Computed values

Calculations on YMnPt6 [P4/mmm] with DFT-r2SCAN yield an incompressibility of 202 GPa.
With DFT-r2SCAN, we obtain for cubic TaOsSb [F-43m] an incompressibility of 206 GPa.
Calculations on orthorhombic NpO2(IO3) [Pna21] with DFT-r2SCAN yield an incompressibility of 33 GPa.
Calculations on monoclinic Sc4BiPSe2 [P2/m] with DFT-r2SCAN yield an incompressibility of 81 GPa.
With DFT-r2SCAN, we obtain for trigonal CaAl2C2 [P-3m1] an incompressibility of 132 GPa.
With r²SCAN+rVV10, we obtain for K2Se5 [P212121] an incompressibility of 18 GPa.
Calculations on orthorhombic Y2GeAs [Cmcm] with DFT-r2SCAN yield an incompressibility of 81 GPa.
Calculations on orthorhombic Sc7InS5 [Cmcm] with DFT-r2SCAN yield an incompressibility of 95 GPa.
With DFT-r2SCAN, we obtain for orthorhombic ErPd2Si [Pnma] an incompressibility of 142 GPa.
With DFT-r2SCAN, we obtain for triclinic magnesium titanate (MgTiO3) [P-1] an incompressibility of 75 GPa. Experiment gives MgTiO3 (R-3) a bulk modulus of 161 GPa (single crystal, high-pressure single-crystal X-ray diffraction).
With DFT-r2SCAN, we obtain for monoclinic Zr2Cr2Si2C [C2/m] an incompressibility of 156 GPa.
With DFT-r2SCAN, we obtain for tetragonal RuZn8 [I4/mmm] an incompressibility of 117 GPa.
With DFT-r2SCAN, we obtain for NiIrS4 [P21/c] an incompressibility of 122 GPa.
With DFT-r2SCAN, we obtain for cubic VFeRu2 [Fm-3m] an incompressibility of 256 GPa.
Calculations on rhombohedral Ca3Nb4O12F2 [R-3m] with DFT-r2SCAN yield an incompressibility of 135 GPa.
Calculations on orthorhombic SrCuAs2 [Cmcm] with DFT-r2SCAN yield an incompressibility of 69 GPa.
Calculations on tetragonal La2CoAuN [P4/mmm] with DFT-r2SCAN yield an incompressibility of 101 GPa.
Calculations on monoclinic BYF (BaY2F8) [C2/m] with DFT-r2SCAN yield an incompressibility of 89 GPa.
Calculations on rhombohedral Tb7RhI12 [R-3] with r²SCAN+rVV10 yield an incompressibility of 20 GPa.
Calculations on rhombohedral Y4CuZn2Al [R-3m] with DFT-r2SCAN yield an incompressibility of 67 GPa.
Calculations on tetragonal La3Fe2B2N3 [I4/mmm] with DFT-r2SCAN yield an incompressibility of 139 GPa.
With DFT-r2SCAN, we obtain for tetragonal CaPt2In7 [I4/mmm] an incompressibility of 65 GPa.
Calculations on Ba3SiO5 [P-43m] with DFT-r2SCAN yield an incompressibility of 81 GPa.
Calculations on triclinic Ba3SrSb2O9 [P-1] with DFT-r2SCAN yield an incompressibility of 94 GPa.